Simulation summary

Calculations on gallium(III) phosphide (GaP) with PBE yield a largest normal-mode wavenumber at the simulation cell's Brillouin-zone center of 352.8 cm^-1.

Calculations on a (010)-oriented monoclinic hafnia surface (film thickness 5.2 Å) with PW91 (remark: doubtful: it includes the strain energy of another functional's geometry) yield a surface energy σ of 2.40 J/m².

With revPBE, we obtain for ordered Hf₀.₅Ti₀.₅TaSi₄ in Cm (remark: doubtful: it includes the strain energy of another functional's geometry) a ΔEf of -0.38 eV/atom.

With vdW-DF-cx, we obtain for Pt substituting for Fe in LiFeP in P4/nmm (1 in 8) (remark: doubtful: it includes the strain energy of another functional's geometry) a substitution energy E_sub of 0.04 eV.

With PBE, we obtain for a neutral W-on-Nb antisite in NbW2CrP2 in P4mm (24-atom cell) a mean outward relaxation of the nearest neighbours around the defect of -0.011 Å and a max. displacement of host atoms of 0.032 Å.

With PBE+D3, we obtain for a 2D sheet of beta-indium monoselenide in P6₃/mmc (2 monolayers) a calculated minimum direct energy gap of 1.106 eV. When bulk InSe (P63/mmc) is measured, the band gap is 1.27 eV (300 K, optical absorption).

With r2SCAN, we obtain for Zr₃VN₄ in Cmmm a magnetization M of 0.22 Bohr magnetons per atom.

With PBE, we obtain for the (110) surface of Hf2PtCu in P4/mmm (4.7 Å film) a DOS near EF (about ±0.2 eV) of 1.330 states/eV per atom.

With PBEsol, we obtain for a (0001)-oriented Au₂Cu surface in P3̄m1 (film thickness 19.9 Å) a DOS near EF (about ±0.2 eV) of 0.292 states/eV per atom.

Calculations on elemental silver (Ag) with PBE yield a DOS near EF (about ±0.4 eV) of 0.276 states/eV per atom, an intraband plasma frequency ωp (isotropic average) of 9.246 eV and a ρ0λ averaged over transport directions of 8.318 10⁻¹⁶ Ω m². Experimentally, it has a plasma energy of 9 eV (approximate, Drude plasma energy).

With LAK, we obtain for a neutral As-on-Sb antisite (site 1 of 3) in Al8P3As2Sb3 in P3m1 (48-atom cell) a calculated largest Eg near the Fermi energy of 0.684 eV and a calculated energy of the lowest unoccupied state relative to the highest occupied state of 0.684 eV.

With PBE, we obtain for YSi2TaO8 in I-4m2 an a of 6.727 Å, a lattice parameter c of 5.987 Å, a volumetric mass density of 5.565 g/cm^3, an average nearest-neighbor distance ⟨dNN⟩ of 1.732 Å and an average nearest-neighbor distance around Si (CN = 4) of 1.645 Å.

Calculations on an indium-on-germanium substitution in GeCS₄ in I4̄ (site fraction 1/5) with r2SCAN yield a net spin magnetization integrated over the cell of 0.998 μ_B and a maximum atom-resolved spin moment of 0.090 μ_B.

With PBEsol+D3, we obtain for SbI₃F₈ in P1̄ (remark: doubtful) a hole effective mass (harmonic mean over directions) of 3.924 m_e.

With HSE06@PBE, we obtain for neutral arsenic on the aluminum site in AlBAs₂ in R3m (supercell of 28 atoms) a calculated largest Eg near the Fermi energy of 0.672 eV and a calculated energy of the lowest unoccupied state relative to the highest occupied state of 0.443 eV.

Calculations on Hf3SSe3Te2 in Cm with PBE+D3(BJ) yield a ΔEf of -1.21 eV/atom.

Calculations on a neutral missing silicon atom (site 3 of 4) in ordered Hf₀.₅Ti₀.₅Si₂ in Amm2 (30-atom host supercell, chemical potentials taken from the elemental phases) with PBE (remark: doubtful: it includes the strain energy of another functional's geometry) yield a ΔEf of 1.30 eV.

With PBEsol, we obtain for a neutral missing nitrogen atom (next to 3 Hf, 1 Ti and 2 Zr) in Hf₃ZrTi₂N₆ in P1̄ (supercell of 24 atoms) a DOS near EF (about ±0.4 eV) of 0.372 states/eV per atom.

Calculations on the (11-20) surface of SnGe in R-3m (6.5 Å film, hydrogen-capped) with PBEsol yield an EA of 3.84 eV.

With PBEsol, we obtain for ZrTa₄C₅ in I4/m a DOS near EF (about ±0.4 eV) of 0.299 states/eV per atom.

With PET-OMAD-S (machine-learned potential), we obtain for a (100)-oriented Hf₃Ge₂ surface in P4/mbm (film thickness 10.6 Å) a surface energy σ of 2.16 J/m².

With PBEsol, we obtain for a (112̄0)-oriented In₂NP surface in R3m (film thickness 3.8 Å) a surface energy σ of 0.52 J/m².

Calculations on BaCdO2 in P4/mmm with PBEsol (remark: doubtful: it includes the strain energy of another functional's geometry) yield an excess enthalpy over a mechanical mixture of Fm3̄m BaO and Fm3̄m CdO of 208.4 meV per atom.

Calculations on a neutral Se vacancy in Zn4SeTe3 in P-4m2 (32-atom cell) with PBEsol yield a mean outward relaxation of the nearest neighbours around the defect of 0.004 Å and a max. displacement of host atoms of 0.766 Å.